Simulation summary

When Rh2Al3 [P-3m1, no. 164] is calculated with r2SCAN+rVV10, the E_f is -0.86 eV per atom.
When SrLaCo2N2 [P-4m2, no. 115] is calculated with DFT-LDA, the density of states N(E) averaged over approximately EF ± 0.2 eV is 0.512 states/eV per atom.
When Ag8SF6 [R-3] (+1% biaxial strain in the (10-10) plane) is calculated with PET-MAD-S 1.6 (machine-learned potential), the lowest zone-center optical phonon frequency (negative if imaginary) is 15.56 cm^-1.
We ran EAM (force field) on TaPdCu4 [F-43m] and found that its lowest zone-center optical phonon frequency (negative if imaginary) is 53.79 cm^-1.
When LiMn3S4F2 [P-3m1, no. 164] (under uniaxial strain of +1% in the [11-20] direction) is calculated with DFT-LDA, the density of states N(E) averaged over approximately EF ± 0.2 eV is 0.393 states/eV per atom, the near-EF spin polarization is 65.20 % and the maximum site-projected spin moment is 4.208 Bohr magnetons.
We ran GGA-PBEsol on Ti2Hf2CN3 [Imm2, no. 44] and found that its volume per atom is 10.6 Å^3/atom.
We ran r²SCAN on Sc3Ru3BP2 [P-62m, no. 189] and found that its density of states N(E) averaged over approximately EF ± 0.2 eV is 0.186 states/eV per atom.
We ran PET-OMat-S (machine-learned potential) on AgCuZnAl [P4mm, no. 99] (remark: doubtful: it relaxed to a cell whose proportions differ from the given one's by over 8%) and found that its GH is 25.83 GPa, its polycrystalline Young's modulus (Hill) is 71.17 GPa, its single-crystal elastic constant C11 is 137.4 GPa, its single-crystal elastic constant C12 is 81.60 GPa, its single-crystal elastic constant C13 is 94.16 GPa and its single-crystal elastic constant C33 is 93.15 GPa.
We ran r2SCAN+rVV10 on SrCaGe2Se4 [P2/m, no. 10] (-2.4% equibiaxial strain in (001)) and found that its volume per atom is 24.6 Å^3/atom.
When Sr2Zn4InGaGe2 [Amm2, no. 38] is calculated with r²SCAN, the theoretical density is 6.059 g cm⁻³, the average nearest-neighbor distance is 2.725 Å, the unit-cell parameter a is 6.160 Å, the lattice parameter b is 6.148 Å, the unit-cell edge length c is 11.09 Å and the average distance from the In site to its 5 nearest neighbors is 2.703 Å.
When CaMn3O6 [R3] is calculated with HSE, the calculated electronic band gap is 2.62 eV.
We ran HSE on B3N2P [I-4m2, no. 119] (under an applied pressure of 20 GPa) and found that its calculated minimum direct energy gap is 2.592 eV.
When chalcostibite CuSbS2 [Pnma] (-0.5% uniaxial strain along [001]) is calculated with HSE, the calculated electronic band gap is 1.58 eV. In experiments on unstrained CuSbS2 (Pnma), the band gap is 1.5 eV.
We ran GW (G0W0 from PBEsol) on scandium niobate (ScNbO4) [C2/m, no. 12] (+0.8% equibiaxial strain in (001)) and found that its calculated electronic band gap is 5.12 eV. Experiment gives ScNbO4 (P2/c) an optical gap of 4.8 eV (from a fit with excitons, not a Tauc plot, at room temperature, by diffuse reflectance, on a powder).
When silver zinc phosphate (AgZnPO4) [I-4, no. 82] (+1.6% biaxial strain parallel to (001), zero out-of-plane strain) is calculated with r²SCAN, the average nearest-neighbor distance is 1.731 Å, the shortest Zn–neighbor distance in the first coordination shell is 1.961 Å and the maximum distance from Zn to its first-shell neighbors is 1.961 Å.
When CuTi2SbP2 [Pmm2, no. 25] is calculated with HSE, the volume per atom is 15.9 Å^3/atom.
When Zr2NbVN4 [Pmm2, no. 25] is calculated with r²SCAN, the density of states N(E) averaged over approximately EF ± 0.2 eV is 0.533 states/eV per atom.
We ran PET-OMat-S (machine-learned potential) on Ag5Sn [P-62m, no. 189] (+1% equibiaxial strain in (0001)) and found that its volume per atom is 19.0 Å^3/atom.
When SrMg2Ti2O7 [Imm2] (-3% uniaxial strain along [100]) is calculated with HSE, the calculated minimum direct energy gap is 4.740 eV.
We ran HSE06+D3(BJ) on ZrTiSnS6 [P3m1, no. 156] (under uniaxial strain of +1% in the [11-20] direction) and found that its calculated minimum direct energy gap is 1.143 eV, its E_strained − E_unstrained is 0.899 meV/atom and its uniaxial stress σ (positive in tension) is 1.397 GPa.
When W3MoN4 [Pm, no. 6] is calculated with DFT-LDA (remark: doubtful: it includes the strain energy of another functional's geometry), the E_f is -0.44 eV per atom.
We ran r²SCAN on Si7C [Pmm2, no. 25] and found that its theoretical density is 2.504 g cm⁻³, its average nearest-neighbor distance is 2.138 Å, its unit-cell parameter a is 3.635 Å, its lattice parameter b is 7.357 Å, its unit-cell edge length c is 5.173 Å and its mean radius of the first coordination shell around the silicon site is 2.266 Å.
When Ba2SrAs2 [P-3m1, no. 164] is calculated with HSE, the me* is 0.41 m0.
When Cd3Hg2S4Te [Imm2] (at 4 GPa) is calculated with DFT-LDA, the volume per atom is 24.7 Å^3/atom.
When MoCu [Pmmn, no. 59] is calculated with rSCAN, the density of states N(E) averaged over approximately EF ± 0.2 eV is 0.584 states/eV per atom and the average Fermi velocity is 4.422 10⁵ m/s.
We ran MACE-MPA-0 (machine-learned potential) on Ag2Si [R-3m] and found that its GH is 16.98 GPa, its polycrystalline Young's modulus (Hill) is 47.64 GPa, its single-crystal elastic constant C11 is 115.5 GPa, its single-crystal elastic constant C12 is 76.73 GPa, its single-crystal elastic constant C13 is 57.99 GPa and its single-crystal elastic constant C33 is 120.0 GPa.
We ran HSE on damiaoite (PtIn2) (-1.2% equibiaxial strain in (111)) and found that its volume per atom is 21.6 Å^3/atom. In the lab, unstrained PtIn2 (Fm-3m) shows a volume of 21.37 Å³/atom (diffraction).
When Sn3NO4F3 [R3, no. 146] is calculated with GGA-PBEsol, the lowest zone-center optical phonon frequency (negative if imaginary) is 46.07 cm^-1, the mean high-frequency relative permittivity is 3.720 and the long-wavelength refractive index n∞ averaged over polarisation directions is 1.929.
We ran B3PW91 on Li2RaGeSe4 [I-42m, no. 121] (-0.8% equibiaxial strain in (001)) and found that its calculated minimum direct energy gap is 2.836 eV, its E_strained − E_unstrained is 0.755 meV/atom and its mean in-plane stress (negative in compression) is -0.515 GPa.
We ran HSE12s on Ni2AuGa [P4/mmm] and found that its density of states N(E) averaged over approximately EF ± 0.2 eV is 0.188 states/eV per atom and its average Fermi velocity is 4.842 10⁵ m/s.
We ran r²SCAN on PbCdSe2 [P4/nmm, no. 129] and found that its me* is 0.30 m0.
We ran r2SCAN+rVV10 on Hf3MoC4 [Cmmm, no. 65] and found that its volume per atom is 11.8 Å^3/atom.